First-principles data

1. 2H-aluminum nitride, -3% (11-20) biaxial strain: PBE (remark: without LO-TO splitting) highest phonon wavenumber at q = 0 (without LO–TO splitting) 741 cm^-1; vs measured: AlN (F-43m): highest zone-centre phonon = 646 cm⁻¹ (film, infrared spectroscopic ellipsometry)